Calculated properties

alpha-GeSe, two-dimensional crystal, 1-layer slab / HSE / electron affinity: 3.21 eV [observed: GeSe (Pnma): electron affinity = 4.27 eV (ionisation energy less the band gap)]
SnZnSe2 [R3m, no. 160], two-dimensional crystal, 1-layer slab / LDA (remark: doubtful) / electron affinity: 5.16 eV